With BLYP, we obtain for Pt3Au2Ag in Amm2 (remark: doubtful: it includes the strain energy of another functional's geometry) an energy of formation of 0.14 eV/atom.

With WC, we obtain for the (010) face of TiSi (titanium monosilicide) in Cmmm (4.1 Å thin film) (remark: doubtful: it includes the strain energy of another functional's geometry) a surface energy of 1.23 J/m2.

With PBEsol, we obtain for LiCaHSiO4 in P21 an energy of formation of -2.58 eV/atom.

With PET-OMat-S (machine-learned potential), we obtain for the point defect As<sub>Se</sub> in MoSeTe in P-3m1 (1 out of 8) (remark: doubtful: it includes the strain energy of another functional's geometry) a substitution energy of 1.17 eV.

With PET-OMat-S (machine-learned potential), we obtain for RhCo<sub>4</sub> in I4/m a bulk modulus of 143 GPa.

Calculations on the point defect O<sub>N</sub> (site 1 of 2) in beta-silicon nitride in P6<sub>3</sub>/m (1 out of 16) with revTPSS (remark: doubtful: it includes the strain energy of another functional's geometry) yield a substitution energy of 1.24 eV.

With HSE06, we obtain for a two-dimensional structure of NiPS<sub>4</sub> in C2/m (layer count 1) a largest spin moment on one atom of 1.060 μB.

With PBEsol, we obtain for the point defect Zn<sub>In</sub> in zincblende indium nitride (1 out of 16) a calculated gap between filled and empty levels of 0.000 eV.

With PBEsol, we obtain for SiO<sub>2</sub> (silica) in P2<sub>1</sub> a volume of 15.4 Å³/atom. When SiO2 (P3221) is measured, the volume is 12.56 Å³/atom (diffraction).

With PBE, we obtain for a neutral Ag vacancy in AgHf2Sb3 in P-4m2 (24-atom cell) (remark: doubtful: the average over energy may be far from the value at the Fermi level itself, and can even change the other way) a density of states within about 0.4 eV of the Fermi level of 0.474 states/eV per atom.

Calculations on CuAgAl<sub>2</sub>S<sub>4</sub> in I-4 with LDA yield an energy of formation of -0.90 eV/atom.

With PBEsol, we obtain for diamond-cubic germanium in Fd-3m a volume of 22.8 Å³/atom. Measurements on it find a volume of 22.63 Å³/atom (diffraction).

With PBE0+D3(BJ), we obtain for a vanadium atom occupying a Ti lattice site in TiO<sub>2</sub> (titanium dioxide) in Imma (+3% biaxial strain in the (100) plane, 1/10 doping) (remark: doubtful) a calculated widest gap near the Fermi level of 3.366 eV. When TiO2 (TiO2(B)) is measured, the band gap is 3.0 eV (n-type).

With PBEsol, we obtain for vacancy-ordered double perovskite rubidium hexachlorostannate in Fm-3m a mean electronic relative permittivity of 2.964, a long-wavelength refractive index (mean over directions) of 1.722 and a birefringence (extraordinary less ordinary index) of 0.000. As measured, Rb2SnCl6 (Fm-3m) has a refractive index of 1.658 (at 589 nm).

With CHGNet 0.3.0 (machine-learned potential), we obtain for a (11-20)-oriented ordered Mg<sub>0.5</sub>Zn<sub>0.5</sub>O surface in P3m1 (6.6 Å thin film) a surface energy of 1.00 J/m2.

With rev-vdW-DF2, we obtain for Ge<sub>2</sub>SbGaTe<sub>5</sub> in P3m1 a lattice constant a of 4.200 Å and a lattice constant c of 16.66 Å.

With PBEsol+U, we obtain for a (010)-oriented NaCoF<sub>4</sub> surface in Cmmm (10.7 Å thin film) a surface energy of 0.24 J/m2.

Calculations on the point defect Zn<sub>Si</sub> (site 3 of 4) in TiVSi<sub>4</sub> in P2<sub>1</sub>/m (Zn doping level: 12.5%) with r2SCAN yield a density of states within about 0.4 eV of the Fermi level of 0.319 states/eV per atom.

With r2SCAN, we obtain for YB<sub>2</sub>C<sub>2</sub> in P4/mbm an energy of formation of -0.59 eV/atom.

Calculations on Si<sub>7</sub>P in R-3m (far configuration) with r2SCAN yield a shortest distance between the two P atoms of 4.467 Å.

Calculations on Ti<sub>2</sub>CuAl in Pmmm with PBEsol (remark: without LO-TO splitting) yield a top optical phonon of 344 cm-1.

Calculations on a (10-10) thin film of Sc<sub>2</sub>Pb (with a thickness of about 9 Å) with PBE yield a density of states within about 0.2 eV of the Fermi level of 1.639 states/eV per atom.

Calculations on the (010) face of NbSb<sub>2</sub> (niobium diantimonide) in C2/m (5.4 Å thin film) with WC yield a density of states within about 0.2 eV of the Fermi level of 0.718 states/eV per atom.

With PBE, we obtain for ordered Ge<sub>0.5</sub>Si<sub>2.5</sub>N<sub>4</sub> in R-3m a calculated widest gap near the Fermi level of 2.451 eV and a calculated gap between filled and empty levels of 2.451 eV.